{"compound": "TiSi2GeO8", "space_group": "#2", "system": "at a pressure of 12 GPa", "method": "DFT (r2SCAN)", "longest distance from Si to its first shell of neighbours [Å]": 1.808, "change in volume [%]": -3.975}
{"compound": "Zr2CN", "space_group": "Fd-3m", "method": "DFT-PBE", "density [g/cm³]": 6.860, "mean distance to the nearest neighbour [Å]": 2.324, "lattice constant a [Å]": 9.312}
{"compound": "B2 RuAl", "space_group": "Pm-3m", "method": "DFT (r2SCAN)", "density of states within about 0.2 eV of the Fermi level [states/eV per atom]": 0.758, "mean Fermi velocity [10⁵ m/s]": 5.803, "shear modulus (Hill average) [GPa]": 118.2, "Young's modulus (Hill average) [GPa]": 301.1, "elastic constant C11 [GPa]": 348.7, "elastic constant C12 [GPa]": 158.7, "observed": "shear modulus = 106 GPa (polycrystal, experimental column of Table 8), Young's modulus = 271 GPa (polycrystal, experimental column of Table 8)"}
{"compound": "TiVCSn", "space_group": "P3m1", "system": "on the lattice of GaVCSn", "method": "revTPSS", "density of states within about 0.2 eV of the Fermi level [states/eV per atom]": 0.875, "mean Fermi velocity [10⁵ m/s]": 1.916}
{"compound": "Pb2ZrTiO6", "space_group": "#44", "method": "PET-MAD-S 1.6+D3(BJ) (machine-learned potential)", "volume [Å³/atom]": 13}
{"compound": "Mg3In2O5F2", "space_group": "#139", "method": "DFT (r2SCAN)", "formation energy [eV/atom]": -2.1}
{"compound": "Cd4CuGaO6", "space_group": "#10", "method": "SevenNet-l3i5 (machine-learned potential)", "volume [Å³/atom]": 13}
{"compound": "TiSnS4", "system": "2D form, at the lattice parameters of ZrSnS4", "method": "DFT-PBE", "ionization energy [eV]": 6.6}
{"compound": "YLaSiGeO7", "space_group": "#1", "system": "+3.6% (010) biaxial strain", "method": "DFT-PBE", "hole mass (harmonic mean over directions) [m_e]": 2.821}
{"compound": "InPb", "space_group": "#221", "method": "DFT-PBEsol", "remark": "without LO-TO splitting", "highest zone-center phonon frequency [cm-1]": 79}
{"compound": "Sr2NbSnO6", "space_group": "#123", "method": "DFT-PBE", "volume [Å³/atom]": 14}
{"compound": "CoFe", "space_group": "#187", "method": "PET-OMAD-S (machine-learned potential)", "volume [Å³/atom]": 10, "observed": "CoFe (Pm-3m): volume = 11.66 Å³/atom (diffraction)"}